| Crystal | Space group | System | Theory | Remark | Mean atomic volume [Å3/atom] | expt. |
|---|---|---|---|---|---|---|
| Zn2Hg2S3Se | Pmm2 | -1.6% uniaxial strain along [100] | Stillinger-Weber (force field) | - | 23.0 | - |
| rock-salt NaF | Fm-3m | at 2 GPa | rSCAN | - | 11.7 | NaF (Fm-3m) at ambient pressure: volume 12.49 Å³/atom (341 K, diffraction) |
| MnGeO4 | Cmmm, orthorhombic | - | LDA | not the ground state | 9.1 | - |
| PbSnSSe | Amm2, orthorhombic | +1.6% [100] uniaxial strain | rev-vdW-DF2 | - | 26.6 | - |
| wurtzite MgTe | P63mc, hexagonal | optimized starting from the Cmc2_1 phase | PBE | - | 34.5 | volume 32.42 Å³/atom (diffraction) |
| fluorite-type CoSi2 | - | under an applied pressure of 3 GPa | LDA | - | 12.1 | CoSi2 (Fm-3m) at ambient pressure: volume 12.87 Å³/atom (diffraction) |
| europium strontium selenide EuSrSe2 | P4/mmm, tetragonal | - | SevenNet-0 (machine-learned potential) | - | 30.4 | - |
| hafnium niobium oxide Hf2NbO6 | P-3m1, trigonal | - | MACE-MPA-0 (machine-learned potential) | - | 10.8 | - |
| Cs2CrS2 | Ibam | - | PBEsol | - | 31.3 | - |
| indium bismuth sulfide InBiS | P3m1, trigonal | - | PET-OMAD-S (machine-learned potential) | - | 25.0 | - |
| half-Heusler LuPtSb | F-43m, cubic | - | PW91 | - | 23.3 | - |
| tin zinc oxide Sn5ZnO6 | Pmm2, orthorhombic | +1% [010] uniaxial strain | r2SCAN+D3(BJ) | - | 17.1 | - |
| ytterbium manganese antimonide YbMn2Sb2 | P-3m1, trigonal | - | PBEsol | - | 23.7 | volume 26.35 Å³/atom (diffraction) |
| HfSiO4 | C2, monoclinic | under an applied pressure of 4 GPa | PBEsol | - | 13.7 | HfSiO4 (I41/amd) at ambient pressure: volume 10.73 Å³/atom (diffraction) |
| CoNi3W8 | Pm-3m | - | PBE | - | 15.9 | - |
| bcc Fe | Im-3m | - | PBE | - | 11.4 | volume 11.77 Å³/atom (300 K, diffraction) |
| ordered Mg0.25Zn0.75Te | Pm, monoclinic | - | PBEsol | - | 29.3 | - |
| titanium niobium carbide Ti3NbC4 | P-43m, cubic | -2% [110] uniaxial strain | LDA | - | 12.7 | - |
| ZrSiO4 | R-3m, rhombohedral | - | LDA | - | 9.2 | ZrSiO4 (I41/amd): volume 10.91 Å³/atom (diffraction) |
| Li2BiAsO6 | P4/m | - | r²SCAN | - | 10.9 | - |
| 8H-ZnS | - | -0.75% [0001] uniaxial strain | Stillinger-Weber (force field) | - | 19.7 | unstrained ZnS (8-layer polytype, P63mc): volume 19.71 Å³/atom (diffraction) |
| ordered Ba0.5Sr0.5TiO3 | R3m, rhombohedral | - | r²SCAN | - | 12.5 | - |
| BaSrCu2O4 | Amm2 | - | PBE | - | 16.1 | - |
| AlB7N8 | Cmm2 | -3% uniaxial strain along [001] | PET-OMat-S+D3(BJ) (machine-learned potential) | - | 9.1 | - |